Simulation summary

When CdHg3S4 (P-43m) is calculated with HSE, the theoretical band gap is 0.65 eV. We ran HSE on tetragonal Al3MgBa (I-4m2) (at the lattice parameters of BaMgGa3) and found that its theoretical band gap is 0.00 eV. When Ge7Si (R3m) is calculated with GGA-PBEsol, the theoretical band gap is 0.16 eV. When orthorhombic CuSbS (Pmn21) is calculated with HSE, the theoretical band gap is 0.00 eV. When monoclinic nickel monosilicide (C2/m) (at the lattice parameters of PtSi) is calculated with HSE12s, the theoretical band gap is 0.00 eV. Experiment gives unstrained NiSi (Pnma) a band gap of 0 eV (a metal, no gap). We ran HSE12 on 1T-niobium ditelluride (P-3m1) (+0.75% uniaxial deformation along [11-20]) and found that its theoretical band gap is 0.00 eV. Experimentally, unstrained NbTe2 (C2/m) has a band gap of 0 eV (a metal, no gap). When NaCl-type calcium selenide (+1% uniaxial deformation along [111]) is calculated with HSE, the theoretical band gap is 3.02 eV. Experimentally, unstrained CaSe (Fm-3m) has a band gap of 3.85 eV. When orthorhombic CoNb2Si2 (Immm) is calculated with HSE, the theoretical band gap is 0.00 eV.